Compound	Symmetry	Case	experiment	Functional	Result
rhombohedral CuFeO2	-	-	ordered moment 4.4 μB (for Fe, by neutron diffraction), saturation moment per atom 1.25 μB (delafossite, rhombohedral, powder, in a saturating field, 8 K, pulsed-field magnetization)	r2SCAN+U	site magnetic moment (max.) 4.00 Bohr magnetons; Js 0.00 T; magnetic energy difference ΔE = E_other − EFM (lowest-energy other order) -10 meV per magnetic atom
ZrTiC	C2/m	-	-	r²SCAN	incompressibility 128 GPa
Mg3NiO4	R-3m, No. 166	start: HSE06	-	G0W0@HSE06	G0W0 quasiparticle band gap with an HSE06 starting point 6.59 eV; spin-conserving Eg^dir (G0W0/HSE06) 6.59 eV; splitting between majority- and minority-spin conduction band edges in HSE06-based G0W0 0.18 eV; splitting between majority- and minority-spin valence band edges in HSE06-based G0W0 0.10 eV
Ti5GeSi2	I4/mcm	-	-	r²SCAN	mass density 4.91 g/cm3; decomposition energy ΔEd (compound minus competing phases) 31 meV atom⁻¹; cohesive energy per atom 5.33 eV atom⁻¹; total density of states (TDOS) at EF 0.67 per eV per atom
L10 MgIn	-	-	-	r²SCAN	rigidity modulus 20 GPa; tensile modulus 52 GPa
Ge3Si	P-4m2	-	-	r²SCAN	rigidity modulus 60 GPa; tensile modulus 142 GPa
Ba4Nb4O11	P4/mmm, No. 123	-	-	r²SCAN	mass density 6.61 g/cm3; decomposition energy ΔEd (compound minus competing phases) 83 meV atom⁻¹; cohesive energy per atom 6.36 eV atom⁻¹; total density of states (TDOS) at EF 0.22 per eV per atom
Rb2K4Co2O5	P42/mnm	-	-	r2SCAN+rVV10	site magnetic moment (max.) 2.23 Bohr magnetons; Js 0.00 T; magnetic energy difference ΔE = E_other − EFM (lowest-energy other order) -95 meV per magnetic atom